* Pt2Ru2GeSi3 (space group Pm): SevenNet-0 (machine-learned potential) formation enthalpy -0.62 eV/atom
* wurtzite CuH, biaxially strained by +2% in the (101̄0) plane: CHGNet 0.3.0 (machine-learned potential) energy difference ΔE with respect to the unstrained lattice 1.124 meV atom⁻¹, average in-plane normal stress (+ tensile, − compressive) 1.110 GPa
* Ir₃Cu₅ (space group Cmm2, #35): DFT (PBEsol) volume 12.7 A^3/atom
* TaTe4 (space group P4/mcc), -2.4% biaxial strain in the (001) plane: PET-MAD-S 1.6 (machine-learned potential) (remark: without LO-TO splitting) ω_max(Γ) 168 cm⁻¹
* α-WO₃ (space group P4/nmm, #129): DFT (r2SCAN) ΔE relative to P4̄21m 5.78 meV atom⁻¹
* Cu₂Br₃ (space group R3̄c, #167): DFT (PBE) computed bandgap energy 0.00 eV
* Nb3Sb (space group Pm-3n): DFT (r2SCAN) volume 18.4 A^3/atom [experiment: volume = 18.24 Å³/atom (diffraction)]
* luzonite-type Al₀.₂₅Ga₀.₇₅As: GFN1-xTB (tight binding) volume 23.4 A^3/atom
* ordered Mg₂Ge₀.₅Si₀.₅O₄ (space group P3m1, #156), biaxially strained by +1.5% in the (0001) plane: rigid-ion Morse (force field) volume 11.4 A^3/atom
* CoNi2Si6 (space group P-3m1), +0.5% biaxial strain in the (0001) plane: DFT (LDA) DOS near EF (about ±0.2 eV) 0.206 states/eV per atom
* Fe₃ReO₆ (space group P2₁/c, #14): DFT (r2SCAN) max. atomic spin moment ms 3.790 μB
* Sb2OS2, sheet, +1.2% uniaxial strain in its plane, at right angles to a shortest lattice vector: hybrid DFT (HSE06) computed bandgap energy 2.76 eV
* ordered CdS₀.₂₅Se₀.₅Te₀.₂₅ (space group Cm, #8): BLYP volume 32.2 A^3/atom
* Ti₃VSi₄ (space group Pmmm, #47), +1.2% strain applied along the [100] axis: DFT (PBE) DOS near EF (about ±0.2 eV) 0.637 states/eV per atom
* SnReS2Se2 (space group P3m1): DFT (PBE) (remark: doubtful: it includes the strain energy of another functional's geometry) formation enthalpy -0.02 eV/atom
* ordered MgS₀.₂₅Te₀.₇₅ (space group P4̄m2, #115), biaxially strained by +0.75% in the (001) plane: PET-OMat-S (machine-learned potential) energy difference ΔE with respect to the unstrained lattice 0.405 meV atom⁻¹, average in-plane normal stress (+ tensile, − compressive) 0.278 GPa
* Al3P2As (space group Cm): PET-OMat-S (machine-learned potential) volume 21.7 A^3/atom
* alpha-CaGe₂: DFT (r2SCAN) (remark: doubtful: it includes the strain energy of another functional's geometry) formation enthalpy -0.54 eV/atom
* ordered ScIn₀.₅Al₀.₅O₃ (space group R3, #146), biaxially strained by +2% in the (0001) plane: DFT (PBEsol) (remark: doubtful) reciprocal of the direction-averaged inverse hole effective mass 1.178 m0
* hexagonal delafossite CuScO₂: PET-OMAD-S+D3(BJ) (machine-learned potential) volume 12.3 A^3/atom [experiment: volume = 12.74 Å³/atom (290 K, diffraction)]
* SiTe₂ (space group P3̄m1, #164), lattice fixed to that of VTe₂: hybrid DFT (HSE06) computed bandgap energy 0.00 eV
* BiSbS3, sheet: DFT (r2SCAN) (remark: doubtful) ionization energy 6.39 eV
* Rb₃Cl₂Br (space group P3̄m1, #164): PET-OMat-S (machine-learned potential) frequency of the lowest Γ-point optical mode (negative values denote imaginary frequencies) 59.06 cm⁻¹
* MgSnO₃ (space group Pca2₁, #29): DFT (PBEsol) volume 11.0 A^3/atom
* Pb2GeSn (space group R3m): PET-MAD-S 1.6 (machine-learned potential) formation enthalpy 0.19 eV/atom
* TlBPAs (space group R3m), on the lattice of InBPAs: DFT (PBEsol) frequency of the lowest Γ-point optical mode (negative values denote imaginary frequencies) 38.34 cm⁻¹
* PtPdSi (space group F4̄3m, #216), biaxially strained by -1.5% in the (001) plane: DFT (PBEsol) DOS near EF (about ±0.2 eV) 0.341 states/eV per atom, average band velocity magnitude at EF 8.233 10⁵ m/s, average in-plane normal stress (+ tensile, − compressive) -0.268 GPa
* zinc-blende AlP: GW (G0W0@PBE) computed bandgap energy 2.41 eV [experiment: band gap = 2.45 eV (300 K)]
* B₂NP (space group Cm, #8), biaxially strained by -1.5% in the (001) plane: DFT (PBEsol) cell length a 10.56 Å, b-axis length 2.831 Å, cell parameter along the c axis 6.996 Å, D_calc 3.299 g/cc, mean nearest-neighbor separation 1.676 Å, distance from boron to the closest atom in its first coordination shell 1.539 Å
* Nb₄V₂C₃N₃ (space group P3m1, #156): DFT (PBEsol) cell length a 3.066 Å, cell parameter along the c axis 14.89 Å, D_calc 7.553 g/cc, mean nearest-neighbor separation 2.134 Å, distance from carbon to the closest atom in its first coordination shell 2.042 Å, largest C–ligand distance in the first coordination shell 2.219 Å
* GaSe, isolated sheet, in-plane strain: +2%, biaxial: DFT (PBEsol) mean nearest-neighbor separation 2.458 Å, vertical distance between the top and bottom atoms 4.719 Å, distance from gallium to the closest atom in its first coordination shell 2.435 Å, largest Ga–ligand distance in the first coordination shell 2.481 Å
* ScVMo₂ (space group P2/m, #10), biaxially strained by +3% in the (010) plane: PET-MAD-S 1.6 (machine-learned potential) (remark: without LO-TO splitting) ω_max(Γ) 287 cm⁻¹